Computed values

* shandite Ni3Pb2S2, (0001) plane strained biaxially by +2%: PET-OMat-S (machine-learned potential) V/N 19 Å^3/atom; vs observed: unstrained Ni3Pb2S2 (R-3m): volume 17.51 Å³/atom (diffraction)